* LuBi(BO3)2 in C2/m, No. 12: r2SCAN density 6.95 g/cm³, energy above competing phases 17 meV/atom, cohesive energy 6.25 eV/atom
* K2HgTe2 in Ibam, No. 72: PBE energy of formation -0.76 eV/atom
* YMnIr in Imma, No. 74: r2SCAN net moment 0.00 μB/atom
* Cs6Fe4O9 in R-3, No. 148: r²SCAN+rVV10 volume 20.3 Å³/atom
* Li6LuSb3 in R-3m, No. 166: r2SCAN calculated least direct gap 1.28 eV
* K3Cu3As2 in R-3m, No. 166: DD-r²SCANH with spin-orbit coupling excess of the least direct gap over the band gap by DD-r2SCANH 0.00 eV
* CrAsTe in Pca21: PBE net moment 1.00 μB/atom
* K3Mg2F7 in I4/mmm, No. 139: G0W0 from r²SCAN least direct gap by G0W0 from r2SCAN 11.67 eV, excess of the least direct gap over the band gap by G0W0 from r2SCAN 0.20 eV
* ferruccite (NaBF4) in Cmcm: an optimally tuned hybrid (PBE-based) calculated excess of the least direct gap over the band gap, by the optimally tuned hybrid 0.25 eV, tuned share of exact exchange at short range 50.0 %, spread of the Wannier function that it's tuned on 1.15 Å²
* Ni9As in P-1, No. 2: PBE bulk modulus 189 GPa
* Sr3Fe2O5(OH)4 in P1, No. 1: r²SCAN+rVV10 volume 9.9 Å³/atom
* Fe7O12 in Im-3, No. 204: r2SCAN volume 10.3 Å³/atom
* RbC6F in P3m1, No. 156: r²SCAN+rVV10 energy of formation -0.65 eV/atom
* MgAg2Sn in Pmmn, No. 59: PBE net moment 0.00 μB/atom
* CsTlNiF6 in F-43m, No. 216: r²SCAN+U calculated band gap 2.40 eV
* CaAlIrO5 in C2/c, No. 15: r2SCAN volume 12.0 Å³/atom
* Sc2AgAl3 in P63/mmc: r2SCAN volume 18.1 Å³/atom
* RbCdAuS2 in Pcca, No. 54: PBE volume 29.1 Å³/atom; vs measured: volume = 27.03 Å³/atom (diffraction)
* Li3BN2 in C2/m, No. 12: HSE06, on the structure from r²SCAN, of the electrons alone refractive index in HSE06 1.890, birefringence in HSE06 0.301
* Cs3BP2 in C2/c, No. 15: PBE energy of formation -0.41 eV/atom
* BaCoF5 in C2/m: r²SCAN+U density 5.03 g/cm³
* MgS in F-43m, No. 216, compare: structure: BEEF-vdW formation energy in BEEF-vdW -1.494 eV per atom, spread of the formation energy over BEEF-vdW's ensemble 0.220 eV per atom, spread of the energy above the lower structure in its try's report 53 meV per atom, share of the ensemble in which it lies below the lower structure in its try's report 56 %; vs measured: MgS (Fm-3m): formation enthalpy = -347 kJ/mol (298 K)
* LaMg4Pt2 in P42/mnm, No. 136: PBE volume 21.4 Å³/atom
* CsLaCdTe3 in Cmcm, No. 63: HSE06 calculated least direct gap 2.45 eV